Simulation summary

CuAu3Re [C2/c], -2% (100) biaxial strain / GGA-PBEsol / net moment 0.23 μB/atom
InPt2Ti2Sb [I-42d], +1.2% (001) biaxial strain / PBEsol+DMFT / largest lasting moment of a d shell in the paramagnet 0.000 μB / largest instantaneous moment of a d shell 1.600 μB
3C-elemental silver / SevenNet-l3i5 (machine-learned potential) / longitudinal speed of sound in a polycrystal 3.508 km/s / transverse speed of sound in a polycrystal 1.476 km/s / elastic Debye temperature 189.4 K; vs experiment: longitudinal speed of sound = 3.7 km/s, transverse speed of sound = 1.59 km/s (polycrystal, 293 K), Debye temperature = 227 K (from the heat capacity)
In2ZnNb3 [P4/mmm], under an applied pressure of 9 GPa / r²SCAN / volume 17.2 Å³/atom
C10H24Cu2N4O8 [P-1], under an applied pressure of 1 GPa / r2SCAN+D3(BJ) (remark: not the ground state) / volume 7.9 Å³/atom; vs experiment: C10H24Cu2N4O8 (P-1) at ambient pressure: volume = 8.57 Å³/atom (123 K, diffraction)
AlHg2AgSe4 [I-42m] / PET-OMat-S (machine-learned potential) / lowest optical phonon at the zone centre (negative if imaginary) 23.60 cm⁻¹
Cd2Sn6TeSe7 [I4/mmm] / r²SCAN / density of states within about 0.4 eV of the Fermi level 0.144 states/eV per atom
AgCuMgI4 [C2] / GFN1-xTB (tight binding) / volume 34.8 Å³/atom
MoRu3Ni2 [Amm2] / r²SCAN / longest distance from Mo to its first shell of neighbours 2.742 Å
Al2Ga3P4Sb [Imm2], biaxially strained by +4.5% in the (001) plane, cell otherwise fixed / MN15 / calculated band gap 2.65 eV
PbCa2I6 [P-31m] / r²SCAN (remark: doubtful: it includes the strain energy of another functional's geometry) / energy of formation -1.67 eV/atom
Nb6MoCu5 [Immm] / MACE-MPA-0 (machine-learned potential) (remark: doubtful: it relaxed to a cell whose proportions differ from the given one's by over 8%) / volume 15.5 Å³/atom